[RS-DDH] Sr2GeO4 [I4/mmm], -1% biaxial strain in the (001) plane: calculated E_gap = 5.56 eV
[HSE06+D3(BJ)] SnPtS4 [P-3m1]: calculated E_gap = 1.60 eV
[HSE06] In1 Ir1 Zn1 Zr1 [F4̄3m, cubic], +2% uniaxial strain along [110], other dimensions held: ΔE vs. the undeformed cell = 5.065 meV/atom, uniaxial tensile stress (negative in compression) = 4.510 GPa
[PBEsol] ordered In₀.₂₅Ga₀.₇₅P [Amm2, orthorhombic]: formation energy per atom = -0.33 eV/atom
[r2SCAN] Ca3 Ge1 O5 [P4̄3m, cubic]: ρ_calc = 3.511 g/cm3, nearest-neighbor distance averaged over all atoms = 2.041 Å, cell length a = 5.053 Å, average distance from the Ca site to its 6 nearest neighbors = 2.425 Å; vs expt.: Ca3 Ge1 O5 (triclinic, P-1): density 3.55 g/cm³
[LDA] Ge1 Mn2 Se4 [I4̄2m, tetragonal]: mean atomic volume = 23.2 Å^3/atom; vs expt.: Ge1 Mn2 Se4 (Pnma): volume 23.35 Å³/atom (diffraction)
[r2SCAN] ordered Si₀.₁₂₅Ge₀.₈₇₅ [R3, rhombohedral]: N(E) within ~0.2 eV of E_F = 0.153 states/eV per atom
[HSE06] Ba1 Bi2 S6 [P3̄1m, trigonal]: calculated E_gap = 0.94 eV
[r2SCAN] MgYGaSn [Pmmm]: mean atomic volume = 22.4 Å^3/atom
[PBEsol] Cu2 In1 Rh1 [P4/mmm, tetragonal], +2.4% uniaxial strain along [001], other dimensions held: frequency of the lowest Γ-point optical mode (negative values denote imaginary frequencies) = 115.7 cm^-1
[LDA] Cd1 Cu2 Se1 Si1 Te3 [Cm, monoclinic]: formation energy per atom = -0.17 eV/atom
[CHGNet 0.3.0 (machine-learned potential)] O1 Ti1 [P6̄m2, hexagonal]: frequency of the lowest Γ-point optical mode (negative values denote imaginary frequencies) = 207.4 cm^-1
[MVS] Al1 Mg2 Sc1 [P4/mmm, tetragonal]: N(E) within ~0.2 eV of E_F = 0.476 states/eV per atom, average electron speed at the Fermi level = 5.934 10⁵ m/s
[PET-OMat-S (machine-learned potential)] fcc Cu, +2% uniaxial strain along [110], other dimensions held: ΔE vs. the undeformed cell = 3.134 meV/atom, uniaxial tensile stress (negative in compression) = 4.079 GPa
[r2SCAN] Cs3F2I [P-3m1] (remark: without LO-TO splitting): highest phonon wavenumber at q = 0 (without LO–TO splitting) = 190 cm^-1
[MACE-MPA-0 (machine-learned potential)] Cs1 Na3 Rb2 Sb2 [R3̄m, rhombohedral]: Voigt–Reuss–Hill shear modulus = 5.34 GPa, E_Hill = 13.88 GPa, elastic tensor component C11 = 16.41 GPa, elastic tensor component C12 = 5.53 GPa, elastic tensor component C13 = 9.34 GPa, elastic tensor component C33 = 28.83 GPa
[HSE06] LuTiAl6 [P4/mmm]: N(E) within ~0.2 eV of E_F = 0.285 states/eV per atom
[HSE06] Al1 C2 Hf1 [P4/mmm, tetragonal]: formation energy per atom = -0.04 eV/atom
[HSE06] Ba6 Cd2 In3 Na1 [Immm, orthorhombic], +1% biaxial strain in the (010) plane: mean atomic volume = 40.4 Å^3/atom
[HSE12s] ScZrV2As2 [I4mm]: calculated E_gap = 0.00 eV
[PBEsol] N3 Ta4 Ti2 [Cm, monoclinic]: N(E) within ~0.2 eV of E_F = 0.322 states/eV per atom, Voigt–Reuss–Hill shear modulus = 142.9 GPa, E_Hill = 365.4 GPa, ν_VRH = 0.278, longitudinal sound velocity v_l (polycrystalline) = 6.093 km/s, polycrystalline shear wave velocity = 3.377 km/s
[HSE06] CuAl7 [P-1], on the lattice of AgAl7: calculated E_gap = 0.00 eV
[r²SCAN+D3(BJ)] Ca1 F6 Mg1 Rb2 [Fm3̄m, cubic]: calculated E_gap = 8.04 eV
[rVV10] Cl1 I2 Sc1 [C2/m, monoclinic]: mean atomic volume = 35.4 Å^3/atom
[OFR2] Al1 Nb1 Rh1 W1 [P4mm, tetragonal]: mean atomic volume = 15.3 Å^3/atom
[BEEF-vdW] Cu2 Ga2 Y1 Zr1 [P6̄m2, hexagonal]: mean atomic volume = 18.3 Å^3/atom
[r2SCAN] KHTe [P1] (remark: doubtful): mean atomic volume = 29.6 Å^3/atom
[HSE06] As3 Cs2 K2 Mg4 Sb1 [I4mm, tetragonal], -1.5% biaxial strain in the (001) plane: mean atomic volume = 30.7 Å^3/atom
[HSE06] Mg5 O6 Zn1 [R32, rhombohedral], +1% biaxial strain in the (0001) plane, other dimensions held: calculated lowest direct bandgap = 4.324 eV
[PBEsol] Ni2Al [Cmc21], at 5 GPa: N(E) within ~0.2 eV of E_F = 0.730 states/eV per atom
[LDA] Hf3ZrC4 [Pm-3m]: N(E) within ~0.2 eV of E_F = 0.128 states/eV per atom
[PBEsol] Cd1 O16 W4 Zn3 [P2, monoclinic]: total (electronic + ionic) dielectric constant = 18.8